Computed values

crystal	space group	system	expt.	method	remark	volume [Å³/atom]
PbRuO4	Cmmm	at 8 GPa	-	MACE-MPA-0 (machine-learned potential)	-	12.3
PtCoOSe	R3m	-3.6% biaxial strain parallel to (10-10)	-	PET-OMAD-S (machine-learned potential)	-	13.0
Fe2CoNi	P4/mmm	+0.5% biaxial strain parallel to (001)	-	PW91	doubtful	11.3
AuCu2	I4/mmm	+0.5% uniaxial strain along [110]	-	EAM (force field)	-	13.5
Sc2O3	R3m	+1% uniaxial strain along [1-100]	unstrained Sc2O3 (Ia-3): volume = 11.92 Å³/atom (diffraction)	rigid-ion Morse (force field)	-	12.7
LiAuS	P6_3/mmc	-	LiAuS (Fddd): volume = 18.69 Å³/atom (153 K, diffraction)	PET-MAD-S 1.6 (machine-learned potential)	-	18.2
CaMg9Co2	P6/mmm	uniaxially strained by +1.6% along [1-100]	-	CHGNet 0.3.0 (machine-learned potential)	-	22.0
Cs3FBr2	P-6m2	-	-	LDA	-	35.6
Cu2CdTiS4	I-42m	-	-	PBEsol	-	19.5
Ta3Nb3C2B4	P-3m1	-	-	r²SCAN	-	11.8
AuCuGe2	P-3m1	+2% biaxial strain parallel to (10-10)	-	PET-MAD-S 1.6 (machine-learned potential)	-	17.5
Ti6AgAu	I4/mmm	-	-	PET-OMat-S (machine-learned potential)	-	17.0
Co6AgNi	P-6m2	-	-	MACE-MPA-0 (machine-learned potential)	-	11.8
SnSi2O6	C2	uniaxially strained by +1.5% along [100]	-	PBEsol	-	14.2
CO2-V	-	-	CO2 (Pa-3): volume = 14.82 Å³/atom (150 K, diffraction)	PBE	-	7.8
Au2InGaO4	C2/m	-	-	r²SCAN	-	13.3
SrSnSe3	Pnma	-	-	PBE	-	28.4
tetragonal GeO2	-	-	volume = 9.26 Å³/atom (diffraction)	LDA	-	9.2
Cd2MnVO6	Cmcm	-	-	PBE+U	-	16.1
Sn4P3	R-3m	uniaxially strained by +0.75% along [11-20]	-	PBE	-	24.0
HfWO5	I4mm	-	-	r²SCAN	-	19.2
TlMn3Fe4O12	C2/m	-	-	PBE+U	-	10.8
ordered AlP0.5As0.5	R3m	under 1.5 GPa	-	PET-MAD-S 1.6 (machine-learned potential)	-	21.3
In2Ga3PAs4	R3m	-	-	PET-MAD-S 1.6 (machine-learned potential)	-	24.5
Ga2AlP2As	I-4m2	-	-	PBE	-	22.0
ordered AlP0.5Sb0.5	R3m	-	-	PBEsol	-	24.6
MgO	Fm-3m	-	volume = 9.34 Å³/atom (296 K, diffraction)	rigid-ion Morse (force field)	-	9.5
MoWO5	Amm2	-	-	PBEsol	-	13.1
Al5PAs3Sb	Imm2	-	-	PBE	-	24.2
Cu2Sc3GaO8	R-3m	+3% biaxial strain parallel to (11-20)	-	MACE-MPA-0 (machine-learned potential)	-	12.3
ordered Ta0.25Nb0.75Sb	Pmm2	-	-	WC	-	21.1
LiAuB2Si2	P-3m1	-	-	PBEsol	-	13.0